germanium telluride, film, in (100) orientation,, ca. 12 Å thick
functional: LDA
calculated Eg (direct): 0.760 eV

titanium orthosilicate [Cmmm], (100)-oriented surface, d_slab = 12.6 Å
functional: PBEsol
calculated Eg (direct): 1.312 eV

InGaAlP₃ [P3m1], (112̄0)-oriented surface, d_slab = 4.0 Å
functional: PBEsol
calculated Eg (direct): 2.081 eV

zinc-blende Si₀.₅Sn₀.₅
functional: HSE06@PBE
calculated Eg (direct): 1.007 eV

aluminum nitride, film, in (112̄0) orientation,, roughly 8 Å in thickness, outermost Al sites occupied by In
functional: PBE
calculated Eg (direct): 1.073 eV

ordered AlP₀.₆As₀.₄ [R3m], (112̄0)-oriented surface, d_slab = 7.9 Å
functional: HSE06
calculated Eg (direct): 2.221 eV

2H-WS2 [P63/mmc], sheet, 2 layers
functional: rev-vdW-DF2
calculated Eg (direct): 1.852 eV
lab value: bulk WS2 (P63/mmc): smallest direct gap 2.0 eV (300 K, A exciton transition energy, exciton binding not added)

ordered PtS₀.₅Se₁.₅ [Pm], freestanding sheet, thickness 1 layer
functional: LDA
calculated Eg (direct): 1.528 eV

SnF2 [P41212], (001) surface, 10.6 Å film
functional: LDA
calculated Eg (direct): 2.425 eV

mercury telluride [F4̄3m], (110)-oriented surface, d_slab = 11.8 Å
functional: SCAN
calculated Eg (direct): 0.319 eV
lab value: bulk HgTe (F-43m): band gap 0 eV (a semimetal, at an unstated temperature)

Ge3H, sheet
functional: PBEsol
calculated Eg (direct): 0.477 eV

vacancy-ordered double perovskite rubidium hexachlorotitanate [Fm3̄m], (111)-oriented surface, d_slab = 11.4 Å
functional: PBEsol
calculated Eg (direct): 2.234 eV

ordered BiSbSe₁.₅S₀.₅Te [Pm], freestanding sheet, thickness 1 layer
functional: HSE06+D3(BJ)
calculated Eg (direct): 1.814 eV

BaSrBi [Imm2], (010)-oriented surface, d_slab = 5.3 Å
functional: PBE
remark: doubtful: the gap is so narrow that the bands may be crossed or inverted
calculated Eg (direct): 0.138 eV

ZrNCl [R-3m], sheet, 2 layers
functional: LDA
calculated Eg (direct): 2.071 eV
lab value: bulk ZrNCl (R-3m): smallest direct gap 3.4 eV (at an unstated temperature, by optical absorption)

ordered Sn₀.₅Ge₀.₅S [Pmc2₁]
functional: HSE06@PBE
calculated Eg (direct): 1.936 eV

wurtzite aluminum phosphide, (101̄0)-oriented surface, d_slab = 6.7 Å
functional: r2SCAN
calculated Eg (direct): 2.603 eV
lab value: bulk AlP (zincblende, F-43m): smallest direct gap 3.63 eV (4 K, optical)

4H-tin disulfide, freestanding sheet, 2 ML
functional: HSEsol
calculated Eg (direct): 2.430 eV
lab value: bulk SnS2 (P-3m1): smallest direct gap 2.88 eV (optical measurement)

ordered Ge₀.₇₅Si₀.₂₅ [P3m1]
functional: HSE06
calculated Eg (direct): 0.697 eV

ordered In₀.₅Ga₀.₅As₀.₅Sb₀.₅ [P3m1], (112̄0)-oriented surface, d_slab = 4.4 Å
functional: PBE+D4
calculated Eg (direct): 1.552 eV

K₄PtNiH₄ [P4/mmm], (110)-oriented surface, d_slab = 11.4 Å
functional: HSEsol
remark: doubtful: the step to a band edge, which was taken from another method's bands, may not hold here
calculated Eg (direct): 1.223 eV

CaCdBr₄ [P2/m], freestanding sheet, thickness 1 layer
functional: HSE06@PBE
calculated Eg (direct): 4.574 eV

Ga₂AlAs₃, film, in (112̄0) orientation,, ~8 Å thick ({110} of the parent cubic lattice), outermost As replaced by Sb
functional: PBEsol
calculated Eg (direct): 0.905 eV

SrCaTe2 [P4/mmm], (110) surface, 16.2 Å film
functional: HSE06@PBE
calculated Eg (direct): 2.622 eV

SnPtSe4 [C2/m], sheet, 1 layer
functional: HSE06
calculated Eg (direct): 1.928 eV

alumina [R3̄]
functional: PBE0@PBE
calculated Eg (direct): 8.507 eV
lab value: Al2O3 (α (sapphire), R-3c): band gap 8.8 eV

ordered InSe₀.₅S₀.₅ [Cm], freestanding sheet, thickness 1 layer
functional: HSE06@PBE
calculated Eg (direct): 2.547 eV

ordered Sn₀.₂₅Si₀.₂₅Ge₀.₅ [P3m1], (112̄0)-oriented surface, 4.1 Å slab, dangling bonds saturated with H
functional: PBE
calculated Eg (direct): 2.869 eV

Al2NP [R3m], (11-20) surface, 10.3 Å film
functional: HSE06
calculated Eg (direct): 1.624 eV

triarsenic acid [P1̄], freestanding sheet, 2 ML
functional: PBEsol+D3(BJ)
calculated Eg (direct): 3.188 eV

ordered Sn₀.₅Si₀.₅O₂ [C222₁], (110)-oriented surface, d_slab = 15.8 Å
functional: PBE0@PBE
calculated Eg (direct): 5.219 eV

ordered GeSe₀.₅Te₀.₅ [P2₁/m], freestanding sheet, 2 ML
functional: PBE0@PBE
remark: doubtful: the cells may differ in a second way, such as a distortion that only some of them made, so their differences needn't come from the stated change
calculated Eg (direct): 1.320 eV